Calculated properties

* InGaS<sub>2</sub>Te (space group Cc): AM05 (remark: doubtful) harmonic mean of the directional hole effective masses 1.924 m_0
* HfV<sub>2</sub>O<sub>4</sub> (space group I4<sub>1</sub>/amd): rVV10 maximum site-projected spin moment 2.083 μB
* AsNO (space group I2<sub>1</sub>2<sub>1</sub>2<sub>1</sub>), in the PNO lattice: hybrid DFT (HSE06) average distance from each atom to its closest neighbor 1.724 Å, mean bond length between the As site and its 4 nearest neighbours 1.727 Å
* Sc2SSeH2 (space group P-3m1): DFT (r2SCAN) m<sub>e</sub>* 0.32 m_0
* VNbRh6 (space group P4/mmm): hybrid DFT (HSE06) D(E) averaged from about 0.2 eV below to about 0.2 eV above E<sub>F</sub> 0.360 states/eV per atom
* LiGaSeS (space group I2<sub>1</sub>2<sub>1</sub>2<sub>1</sub>): hybrid DFT (HSE06) theoretical energy band gap 3.66 eV
* SiAs (silicon monoarsenide) (space group R-3m): r2SCAN+D3(BJ) theoretical energy band gap 0.76 eV [expt.: SiAs (C2/m): band gap = 1.45 eV (powder, diffuse reflectance)]
* Rb2KIrF6 (space group Fm-3m): rev-vdW-DF2 volume per atom 18.1 Å³/atom
* ScAgNiSn (space group F-43m): PET-OMat-S (machine-learned potential) (remark: without LO-TO splitting) highest phonon wavenumber at q = 0 (without LO–TO splitting) 207 cm⁻¹
* AlGa<sub>3</sub>P<sub>2</sub>Sb<sub>2</sub> (space group C2), -1% equibiaxial strain in (100): DFT (PBEsol) energy difference ΔE with respect to the unstrained lattice 1.609 meV/atom, mean in-plane stress σ<sub>∥</sub> (positive = tensile) -1.087 GPa
* SnHfO<sub>3</sub> (space group R3m): PBEsol on HSE06 bands+SOC spherically averaged electron mobility μ<sub>n</sub> (300 K) 98.55 cm²/Vs, in-plane (basal) electron mobility at 300 K 97.34 cm²/Vs, electron mobility along the c axis at 300 K 101.0 cm²/Vs
* MnNi<sub>5</sub>P (space group P4/mmm): PBEsol+SOC total magnetic moment per atom 0.60 Bohr magnetons per atom